DFT results

orthorhombic Ba2Zn4AlGaPb2 (Amm2) by PET-MAD-S 1.6 (machine-learned potential) (remark: without LO-TO splitting) → top optical phonon 241 cm-1
rhombohedral RbAlC2O6 (R-3) by r2SCAN (remark: without LO-TO splitting) → top optical phonon 1451 cm-1
SrHgIn2Ge (I4mm) by PBEsol (remark: without LO-TO splitting) → top optical phonon 190 cm-1
cubic VIr3 (Pm-3m) by HISS (remark: without LO-TO splitting) → top optical phonon 206 cm-1
Sc3In2Al (P4/mmm) by MACE-MPA-0 (machine-learned potential) (remark: without LO-TO splitting) → top optical phonon 270 cm-1
B3 beryllium telluride, -0.75% uniaxial strain along [110] by GFN1-xTB (tight binding) (remark: without LO-TO splitting) → top optical phonon 634 cm-1; vs expt.: BeTe (F-43m): highest zone-centre phonon = 461 cm⁻¹ (film, Raman scattering)
rhombohedral Sn4SSe3 (R-3m), -3.6% uniaxial strain along [1-100] by vdW-DF-C09 (remark: without LO-TO splitting) → top optical phonon 209 cm-1
orthorhombic MgZr3N (Pmmm), -1.2% uniaxial strain along [100] by PBEsol (remark: without LO-TO splitting) → top optical phonon 596 cm-1
Ag3AuTeSe (R3), +1.6% biaxial strain in the (0001) plane by PET-MAD-S 1.6 (machine-learned potential) (remark: without LO-TO splitting) → top optical phonon 199 cm-1
monoclinic Al3BN2As2 (Cm) by r2SCAN (remark: without LO-TO splitting) → top optical phonon 773 cm-1
double perovskite tricalcium tungstate, +2.4% biaxial strain in the (100) plane by PET-OMat-S (machine-learned potential) (remark: without LO-TO splitting) → top optical phonon 750 cm-1; vs expt.: unstrained Ca3WO6 (P21/c): highest zone-centre phonon = 810 cm⁻¹ (polycrystal, Raman)
rhombohedral Ba4CaTe5 (R-3m) by PBEsol (remark: without LO-TO splitting) → top optical phonon 185 cm-1